First-principles data

| Compound | Symmetry | System | Method | Remark | Result | measured |
|---|---|---|---|---|---|---|
| AlNb2N | P6_3/mmc, hexagonal | (10-10) in-plane biaxial strain of +2.4% | hybrid DFT (HSE06) | - | V/N 14 Å^3/atom | - |
| GaNi2Na | P6_3/mmc, hexagonal | - | SevenNet-l3i5 (machine-learned potential) | - | C44 4.56 GPa; ν_H 0.310 | - |
| CuLaBaS2Se | Cmcm, orthorhombic | +3% (100) biaxial strain, out-of-plane dimension fixed | DFT (PBEsol) | - | energy difference ΔE with respect to the unstrained lattice 12.27 meV atom⁻¹; average in-plane normal stress (+ tensile, − compressive) 2.548 GPa | - |
| NiCu4 | I4/mmm, tetragonal | - | PET-OMat-S (machine-learned potential) | - | V/N 12 Å^3/atom | - |
| Cs2CuMnI5Cl | Fmm2 | spins up-up-down | BEEF-vdW | - | calculated band gap 0.7 eV | - |
| AlIn5P4As2 | P3m1, trigonal | - | MS0 | doubtful: it includes the strain energy of another functional's geometry | ΔE_f -0.3 eV/atom | - |
| Pb3MgS3Se | R3m, rhombohedral | +4.5% (0001) biaxial strain, out-of-plane dimension fixed | AM05 | - | calculated smallest valence-to-conduction band gap at the same k-point 0.641 eV | - |
| FeBe4Ge | F-43m, cubic | - | DFT (LDA) | - | V/N 8 Å^3/atom | - |
| C8H8Br4 | P2_1/c, monoclinic | at 2 gigapascals | HSE06+D3(BJ) | without LO-TO splitting | ω_max(Γ) 3166 1/cm | - |
| Nb2Cu2O7 | C2/m, monoclinic | - | MACE-MPA-0 (machine-learned potential) | - | ΔE_f -1.9 eV/atom | - |
| NiCu2MnTe4 | P-42m, tetragonal | - | hybrid DFT (HSE06) | - | calculated band gap 0.0 eV | - |
| Pt7Hf | Fm-3m, cubic | - | GFN1-xTB (tight binding) | - | aggregate compressional wave velocity V_P 3.101 km s⁻¹; shear sound speed (polycrystalline) 0.911 km s⁻¹; Debye characteristic temperature from elastic data 117.3 K | - |
| Cd2Cu2Ba2Te5 | P1, triclinic | at 1.5 gigapascals | hybrid DFT (HSE06) | - | CBM effective mass 0.35 m_e | - |
| ScNaO2 | R-3m, rhombohedral | in the NaYbO2 lattice | hybrid DFT (HSE06) | doubtful: two programs disagree under PBEsol | calculated band gap 5.7 eV | - |
| PdSrS | I4_1md, tetragonal | - | PET-OMat-S (machine-learned potential) | without LO-TO splitting | ω_max(Γ) 267 1/cm | - |
| CoSr2O3Cl | P4/nmm, tetragonal | spin-polarized, FM | DFT (r2SCAN) | doubtful: the run may have ended in a false, metastable or unconverged electronic or spin state | V/N 15 Å^3/atom | CoSr2O3Cl (P4/nmm): volume = 15.57 Å³/atom (diffraction) |